hexagonal Sc2Al (#194)
functional: PET-OMAD-S (machine-learned potential)
lowest zone-center optical phonon frequency (negative if imaginary): 82.02 1/cm

hexagonal caesium magnesium bromide (#194)
functional: DFT (PBEsol)
computed band gap E_g: 4.08 eV

wurtzite germanium carbide (#186), at 3 GPa
functional: PET-OMAD-S+D3(BJ) (machine-learned potential)
mean κ_lat (T = 300 K): 277.9 W/mK
lattice thermal conductivity perpendicular to the c axis at 300 K: 285.8 W/mK
lattice contribution to the c-axis thermal conductivity at 300 K: 262.2 W/mK
average κ_L at 300 K (isotopically pure): 963.1 W/mK

beta-SrCN2 (R-3m)
functional: PET-OMAD-S (machine-learned potential)
atomic volume: 16.8 Å³/atom
experiment: volume 17.12 Å³/atom (293 K, diffraction)